## TiPtSi in F-43m, cubic, lattice parameters set to HfPtSi values
HSE06 hybrid DFT results
calculated energy gap: 1.60 eV

## beta-lithium nitride, -3% [1-100] uniaxial strain
PBE+D4 results
calculated energy gap: 1.20 eV
observed: unstrained Li3N (hexagonal alpha-Li3N, P6/mmm): band gap 2.18 eV (single crystal, optical measurement)

## In2AlN3 in P3m1, trigonal
PET-OMAD-S (machine-learned potential) results
bulk modulus B: 148 GPa

## body-centered cubic vanadium, external pressure of 12 GPa
r2SCAN meta-GGA results
atomic volume: 12.7 Å³ per atom
observed: V (Im-3m) at ambient pressure: volume 13.94 Å³/atom (diffraction)